Calculated properties

Within DFT-HSE06, Zn2GeSiP4 (I-4) is found to have a calculated least direct gap of 2.07 eV.
Within DFT-HSE06, CaY₂BeO₅ (No. 33) is found to have a calculated least direct gap of 5.76 eV.
CaTe (F-43m) was studied in r²SCAN+rVV10, where its calculated least direct gap equals 3.45 eV.
Within DFT-HSE06, In3AlN4 (Cm) is found to have a calculated least direct gap of 1.44 eV.
Within r²SCANh, dolomite-type BaTi(BO₃)₂ (No. 148) is found to have a calculated least direct gap of 3.91 eV, a density of 4.20 g/cm³ and an energy above competing phases of -6 meV/atom.
tetradymite (Bi₂Te₂S) was studied in DFT-HSE06, where its calculated least direct gap equals 0.78 eV. As measured, it has a band gap of 0.22 eV (polycrystal, from the Seebeck coefficient against temperature).
Within DFT-HSE06, YbMg2Bi2 (P-3m1) is found to have a calculated least direct gap of 0.83 eV. In experiments on it, the band gap is 0.3 eV (powder, thermal gap from Arrhenius fit of intrinsic resistivity).
Ag₂ZnSnTe₄ (No. 82) was studied in DFT-HSE06, where its calculated least direct gap equals 0.85 eV.
Within DFT-HSE06, BeO (P42/mnm) is found to have a calculated least direct gap of 9.13 eV. When BeO (wurtzite, P63mc) is measured, the band gap is 10.6 eV.
Within DFT-HSE06, Nb₂O₅ (No. 65) is found to have a calculated least direct gap of 3.56 eV. In experiments on Nb2O5 (orthorhombic, Pbam), the band gap is 3.5 eV.
Within DFT-HSE06, Ba₂TiS₄ (No. 62) is found to have a calculated least direct gap of 2.98 eV.
Within DFT-HSE06, Mg3BN3 (P63cm) is found to have a calculated least direct gap of 2.55 eV, a density of 2.41 g/cm³ and an energy above competing phases of 37 meV/atom. As measured, Mg3BN3 (tetragonal, high-pressure phase) has a density of 2.8 g/cm³ (calculated from lattice parameters).